Computed values

Within PET-OMat-S (machine-learned potential), ZrVO4 (Pmc21) is found to have a bulk modulus of 63 GPa. rhombohedral PbSnS$_{2}$ (lead tin sulfide) (R$\bar{3}$m) was studied in GGA-PBEsol, where its elastic constant C44 equals 52.20 GPa, its Poisson's ratio (Hill average) equals 0.265, its longitudinal speed of sound in a polycrystal equals 3.999 km/s, its transverse speed of sound in a polycrystal equals 2.262 km/s and its elastic Debye temperature equals 257.2 K. In experiments on unstrained HfO2 (monoclinic, P21/c), the smallest direct gap is 5.61 eV (powder, 300 K, diffuse reflectance). Within GW (G0W0 from PBE), tetragonal HfO$_{2}$ (hafnium oxide) (P4$_{2}$/nmc) (+2% biaxial strain in the (110) plane, other dimensions held) is found to have a calculated smallest direct gap of 6.348 eV. Within GFN1-xTB (tight binding), trigonal ordered In$_{0.5}$Ga$_{0.5}$P (P3m1) is found to have a volume of 24 Å³ per atom. rhombohedral GaAl$_{4}$P$_{2}$Sb$_{3}$ (R3m) (-1.5% biaxial strain in the (10-10) plane) was studied in PET-MAD-S 1.6 (machine-learned potential), where its volume equals 25 Å³ per atom. As measured, unstrained BaTiO3 (tetragonal, P4mm) has a band gap of 3.3 eV. Within PBEsol0, tetragonal BaTiO$_{3}$ (P4mm) (+0.8% biaxial strain in the (110) plane) is found to have a calculated band gap of 3.9 eV. α-quartz SiO$_{2}$ (-2.4% uniaxial strain along [0001]) was studied in SevenNet-l3i5+D3(BJ) (machine-learned potential), where its energy relative to the unstrained cell equals 2.327 meV/atom and its uniaxial stress, positive in tension equals -2.462 GPa. Within GGA-PBEsol, cubic Cs$_{3}$LaBr$_{6}$ (cesium lanthanum bromide) (Fm$\bar{3}$m) is found to have a volume of 49 Å³ per atom.